Formula, Symmetry, System, Functional, Result, experimental value
intermetallic TiTa, "Pm-3m, #221", -, PBEsol, volume 16.9 A^3/atom, -
H2CdO2, P-3m1, -0.5% biaxial strain in the (0001) plane, HSE06@PBE, calculated E_gap 3.34 eV, "H2CdO2 (P-3m1): band gap 4.45 eV (nanostructure, 40 nm, optical absorption)"
HfNiGe, F-43m, -, PBEsol, incompressibility 159 GPa, -
Al2SbBi, "R3m, #160", -, PBEsol+D3, volume 30.5 A^3/atom, -
AlBN2, "P-4m2, #115", under biaxial strain of -1% in the (110) plane, r²SCAN+D3(BJ), volume 7.9 A^3/atom, -
calcite CaCO3, R-3c, -, PBE, hole effective mass (harmonic mean over directions) 2.667 m_e, -
marcasite-type OsP2, -, -, PET-MAD-S 1.6+D3(BJ) (machine-learned potential), G_H 176.5 GPa; Young's modulus (Voigt–Reuss–Hill average) 398.6 GPa; VRH Poisson's ratio 0.129; longitudinal wave speed c_L in a polycrystal 6.553 km s⁻¹; S-wave velocity of the polycrystalline material 4.276 km s⁻¹; Debye temperature (elastic) 572.7 K, -
Zn3Mg5SSe7, "R3m, #160", same cell size and shape as Cd5Zn3SSe7, PBEsol, mean nearest-neighbor separation 2.525 Å; average nearest-neighbor distance at the 4-coordinate Mg site 2.575 Å, -
B2PN, P-4m2, -, PBE, hole effective mass (harmonic mean over directions) 0.279 m_e, -
GeSb2S2Te2, "R3m, #160", -, LDA, volume 25.0 A^3/atom, -
barium zirconium tin oxide (Ba3ZrSn2O9), "P4/mmm, #123", "under uniaxial strain of +1% in the [001] direction, other dimensions fixed", HSE06@PBE, calculated minimum direct band gap 3.309 eV, -
Si2P2O, "Cmc2_1, #36", under biaxial strain of +1% in the (001) plane, TPSS, m_e* 0.47 m_e, -
lead zinc telluride (PbZn3Te4), "P3m1, #156", -, SevenNet-l3i5+D3(BJ) (machine-learned potential), volume 31.9 A^3/atom, -
zincblende YN, -, -, PBEsol, calculated minimum direct band gap 2.146 eV, "YN (Fm-3m): smallest direct gap 1.45 eV (powder, optical absorption edge)"
lead tin hafnium oxide (PbSnHf2O6), "P4/mmm, #123", -, LDA, volume 13.5 A^3/atom, -
Y2GeSiO7, "Pm, #6", -, PBE, formation energy per atom -2.90 eV atom⁻¹, -